Computed values

| crystal | space group | case | experiment | method | remark | result |
|---|---|---|---|---|---|---|
| ZnMg5O6 | P-3m1, no. 164 | - | - | rigid-ion Morse (force field) | - | average volume per atom 9 Å^3/atom |
| Zn3CdMg2O6 | R3, no. 146 | - | - | PBEsol | - | cell length a 5.736 Å; lattice parameter c 15.71 Å; calculated density 5.043 g cm⁻³; mean distance to the closest neighbouring atom 1.982 Å |
| 3R-MoS2 | - | -1% biaxial strain in the (0001) plane | MoS2 (P63/mmc): electron mass 0.85 m_e (approximate, electron-doped surface layer, density of order 1e13 cm-2, ARPES) | non-SCC DFTB+LJ (tight binding) | - | effective mass of electrons 0.96 m_e |
| C2Si | P3m1 | -3.6% biaxial strain in the (0001) plane, other dimensions held | - | Tersoff (force field) | - | E(ε) − E(0) 611.4 meV per atom; average in-plane stress (tensile positive) -201.6 GPa |
| ordered Hf0.5Ti0.5O2 | P-4m2, no. 115 | - | Hf0.5Ti0.5O2 (orthorhombic, Pbcn): optical gap 3.42 eV (film, as deposited, indirect allowed transition, XPS Hf:Ti 0.48:0.52, optical absorption) | TPSS | - | calculated band gap 2.7 eV |
| cubic BaCl2 | Fm-3m | - | - | PBEsol | - | G_Hill 13.13 GPa; VRH-averaged elastic modulus E 34.86 GPa; elastic stiffness constant C11 56.78 GPa; elastic stiffness constant C12 22.14 GPa; elastic stiffness constant C44 10.90 GPa |
| fcc Ag | - | - | volume 16.87 Å³/atom (diffraction) | r2SCAN | - | average volume per atom 17 Å^3/atom |
| PtLaSb | F-43m, no. 216 | - | - | PBEsol | - | calculated band gap 0.3 eV |
| Y2InGaO6 | P-6m2 | +0.5% biaxial strain in the (10-10) plane | - | SevenNet-0 (machine-learned potential) | - | average volume per atom 14 Å^3/atom |
| RuV2CoO6 | R3, no. 146 | - | - | LDA | - | density of states N(E) averaged over approximately EF ± 0.2 eV 0.609 states/eV per atom; spin polarization P close to the Fermi level 82.89 %; largest local magnetic moment (spin contribution) 1.207 μ_B |
| Ta3CN2 | Ima2 | - | - | PBE | doubtful: it includes the strain energy of another functional's geometry | energy relative to the Amm2 ordering -5.714 meV per atom |
| yuanjiangite (SnAu) | - | - | - | PBEsol | without LO-TO splitting | top zone-centre optical mode 163 cm⁻¹ |
| CuNaK3Cl6 | R-3m, no. 166 | - | - | SCAN | doubtful: it includes the strain energy of another functional's geometry | formation energy -1.7 eV per atom |
| Co5Pd | Amm2 | -1.5% biaxial strain in the (001) plane | - | AM05 | - | density of states N(E) averaged over approximately EF ± 0.4 eV 0.951 states/eV per atom; spin polarization P close to the Fermi level -52.68 %; largest local magnetic moment (spin contribution) 1.685 μ_B |
| delta2-MoN | - | +3% uniaxial strain along [1-100] | - | PBE | - | mean lateral strain ε_lat -0.718 % |
| ordered W0.8Mo0.2 | R-3m, no. 166 | - | - | rSCAN | - | density of states N(E) averaged over approximately EF ± 0.2 eV 0.414 states/eV per atom |